Simulation summary

RuCo₂PdNi₄ (P4̄m2, #115)
functional: LDA
remark: doubtful: it includes the strain energy of another functional's geometry
enthalpy of formation: 0.1 eV/atom

Ni₂Ti₃Cu₃Al₂ (Pm, #6)
functional: MACE-MPA-0 (machine-learned potential)
modulus of rigidity (Hill average): 55.52 GPa
polycrystalline Young's modulus (Hill): 145.8 GPa
Poisson's ratio from the Hill-averaged bulk and shear moduli: 0.313
longitudinal wave velocity of the polycrystalline aggregate: 5.794 km s⁻¹
transverse wave speed cT in a polycrystalline solid: 3.023 km s⁻¹
Debye temperature derived from elastic moduli: 419.6 K

TiMoCo₈Al₂ (P3m1, #156)
functional: SevenNet-l3i5 (machine-learned potential)
elastic stiffness c44: 28.94 GPa
Poisson's ratio from the Hill-averaged bulk and shear moduli: 0.377
longitudinal wave velocity of the polycrystalline aggregate: 5.804 km s⁻¹
transverse wave speed cT in a polycrystalline solid: 2.579 km s⁻¹
Debye temperature derived from elastic moduli: 376.9 K

trirutile-type MgBi₂O₆
functional: MACE-MPA-0 (machine-learned potential)
average volume per atom: 13 Å3/atom

Pd5Pt (P-62m), on the lattice of Pd5Ni
functional: EAM (force field)
modulus of rigidity (Hill average): 64.21 GPa
polycrystalline Young's modulus (Hill): 176.9 GPa
elastic stiffness c11: 357.1 GPa
elastic stiffness c12: 219.0 GPa
elastic stiffness c13: 171.3 GPa
elastic stiffness c33: 343.3 GPa

B11 TiAg
functional: EAM (force field)
average volume per atom: 18 Å3/atom
measured: TiAg (P4/mmm): volume 17.17 Å³/atom (diffraction)

Ba3Mg2Cu2Bi4 (P-3m1), +1% biaxial strain in the (0001) plane
functional: B1WC
remark: doubtful: the run may have ended in a false, metastable or unconverged electronic or spin state
calculated E_gap: 0.3 eV

tin disulfide (R3̄m, #166), (101̄0)-plane biaxial strain: +1%
functional: PET-MAD-S 1.6+D3(BJ) (machine-learned potential)
strain energy per atom: 1.167 meV/atom
mean in-plane stress (negative in compression): 0.785 GPa

Fr₂AsOF₅ (I4mm, #107), -1.6% [110] uniaxial strain
functional: HISS
me*: 0.55 m0

TaZn₇ (Fm3̄m, #225), +3% [111] uniaxial strain
functional: PBEsol
average volume per atom: 15 Å3/atom

carbon dioxide (P4₂/mnm, #136)
functional: SevenNet-l3i5+D3(BJ) (machine-learned potential)
frequency of the lowest Γ-point optical mode (negative values denote imaginary frequencies): 87.85 cm⁻¹

U2Ta (I4/mmm)
functional: MACE-MPA-0 (machine-learned potential)
enthalpy of formation: 0.2 eV/atom

RbAlSe₂O₈ (P3̄m1, #164), at a pressure of 4 GPa
functional: r2SCAN
remark: doubtful
hole effective mass (harmonic mean over directions): 2.646 m0

carbon diselenide (P4₂/mnm, #136), P = 0.5 GPa, starting from P41212
functional: DD-r²SCANH
calculated E_gap: 3.9 eV

LaScCu2O4 (P-3m1)
functional: SevenNet-l3i5 (machine-learned potential)
remark: without LO-TO splitting
maximum zone-center phonon frequency (no LO-TO splitting): 728 cm⁻¹

Mg₂Ni₂Si₃ (C2/m, #12)
functional: PBEsol
enthalpy of formation: -0.4 eV/atom

Nb₂Co₄AlGa (P4/mmm, #123), ordering with P4/mmm symmetry, 67% of pairs unlike
functional: PBEsol
D(E) averaged from about 0.4 eV below to about 0.4 eV above EF: 0.908 states/eV per atom
spin polarisation in the vicinity of the Fermi level: 4.08 %
maximum spin magnetic moment on a single atom: 0.699 μ_B
energy measured from that of the P4/mmm ordering with an unlike-pair fraction of 100%: 137.0 meV/atom

Sr₂Ca₂SbBiO (I4mm, #107)
functional: SevenNet-0+D3(BJ) (machine-learned potential)
elastic stiffness c44: 15.47 GPa
Poisson's ratio from the Hill-averaged bulk and shear moduli: 0.305
longitudinal wave velocity of the polycrystalline aggregate: 3.624 km s⁻¹
transverse wave speed cT in a polycrystalline solid: 1.919 km s⁻¹
Debye temperature derived from elastic moduli: 211.6 K

ScZnGaO₄ (R3m, #160), (0001)-plane biaxial strain: +1.2%
functional: r2SCAN
average volume per atom: 11 Å3/atom

Sc3ZrPd2 (P4/mmm)
functional: AM05
D(E) averaged from about 0.2 eV below to about 0.2 eV above EF: 0.987 states/eV per atom

ScS₄ (P4/mcc, #124)
functional: PBEsol
calculated E_gap: 0.0 eV

LiHg2TlTe4 (Ama2)
functional: PET-OMAD-S (machine-learned potential)
enthalpy of formation: -0.3 eV/atom

As₄S₃Te₃, 2D sheet, -3% in-plane biaxial strain
functional: LDA
calculated E_gap: 0.7 eV

Rb₂Sc₂Bi₂Se (I4/mmm, #139)
functional: r2SCAN
calculated E_gap: 0.0 eV